Simulation summary

Measurements on LaAuGe (P63mc) find a volume of 23.45 Å³/atom (diffraction). At the PBE level, LaAuGe (P63mc) shows a volume per atom of 24 Å^3/atom.
At the PBE level, Ni3InN (Pm-3m) shows a DOS within ~0.2 eV of EF of 0.358 states/eV per atom.
As measured, NiS (hexagonal NiAs-type, low-temperature phase, P63/mmc) at ambient pressure has a band gap of 0.15 eV (single crystal, optical reflectivity). At the LDA level, alpha-NiS (P63/mmc) (at 10 GPa) shows a calculated Eg of 0.0 eV.
In the lab, Si0.5Ge0.5 (alloy, amorphous) shows an optical gap of 1.43 eV (film, hydrogenated a-Si,Ge:H, about 50 at.% Ge, magnetron sputtered, Tauc plot). At the BLYP level, ordered Si0.5Ge0.5 (P-6m2) (-1.2% biaxial strain in the (10-10) plane) shows a calculated Eg of 0.3 eV.
As measured, unstrained AlH3 (Pnnm) has a volume of 9.52 Å³/atom (293 K, diffraction). According to MACE-MPA-0 (machine-learned potential), AlH3 (R-3c) (-1% biaxial strain in the (10-10) plane) has a volume per atom of 9 Å^3/atom.
According to PBEsol on HSE06 bands + SOC, rock salt SrTe (+2.4% biaxial strain in the (111) plane) has a spherically averaged electron mobility μn (300 K) of 63.95 cm2/V·s, a 300 K electron mobility averaged within the strain plane of 63.71 cm2/V·s, a cross-plane electron mobility (normal to the strained plane, 300 K) of 64.45 cm2/V·s, a Tr(μh)/3 at room temperature of 59.81 cm2/V·s, a mean in-plane hole mobility at room temperature (plane of strain) of 50.73 cm2/V·s and a hole mobility perpendicular to the strained plane at room temperature of 77.97 cm2/V·s.
In experiments on unstrained AsLiZn (F-43m), the band gap is 1.5 eV (direct). According to HSE06@PBE, half-Heusler AsLiZn (-3% biaxial strain in the (001) plane, other dimensions held) has a calculated smallest direct gap of 1.859 eV.
At the PBEsol level, K4Li4S3Te (I4mm) shows a formation energy of -1.2 eV/atom.